Calculated properties

rutile WO2 (space group P42/mnm), (100) surface, 12.4 Å film / r²SCAN+rVV10 / vacuum work function 6.15 eV [lab value: WO2 (P21/c): work function 4.95 eV]
SbPbBiO6 (space group P312), neutral Sb interstitial (Sb_i), supercell of 27 atoms / r2SCAN meta-GGA / largest atomic spin magnetic moment 0.071 Bohr magnetons
ordered Sn0.5625Si0.4375 (space group Cmm2), B dopant on a Si site (B_Si) (site 4 of 4), B doping level: 14.3% / r2SCAN meta-GGA / electronic DOS in a window of about ±0.4 eV centered on the Fermi energy 0.144 states/eV per atom
CrCS (space group Pmn21), (100) surface, 4.3 Å film / r2SCAN meta-GGA (remark: doubtful: it includes the strain energy of another functional's geometry) / surface energy 0.83 J m⁻²
ordered Cd0.5Hg0.5S (space group P3m1), (11-20) facet, 8.3 Å thick / HSE06 hybrid DFT / theoretical direct band gap 2.325 eV
SnPt3S4Se4 (space group P2/m) / DFT-LDA (remark: doubtful: it includes the strain energy of another functional's geometry) / formation energy -0.38 eV atom⁻¹
As2Se3 (diarsenic triselenide), 2D sheet / DFT (PBE) / unit-cell edge length a 3.774 Å / b-axis length 9.721 Å / vertical distance between the top and bottom atoms 5.764 Å
MnP-type IrSi (space group Pnma), As substituting for Si, 1 in 16 / DFT (PBE) / substitution energy 0.90 eV
GeSi5N8 (space group Pm) / DFT (PBE) / unit-cell edge length a 7.718 Å / b-axis length 2.955 Å / lattice parameter c 7.741 Å / conventional-cell β 119.8 deg
TlAlF4 (thallium tetrafluoroaluminate) (space group P4/mmm) / DFT (PBEsol) / unit-cell edge length a 3.650 Å / lattice parameter c 6.329 Å [lab value: a = 3.659, c = 6.438 Å (diffraction)]
In2SbBi (space group P21/m), (010) surface, 7.2 Å film / DFT (PBEsol) (remark: doubtful: the cells may differ in a second way, such as a distortion that only some of them made, so their differences needn't come from the stated change) / surface energy 0.47 J m⁻²
Se (space group C2) / DFT (PBEsol) / average volume per atom 23.9 Å^3/atom [lab value: Se (P21/c): volume 29.81 Å³/atom (299 K, diffraction)]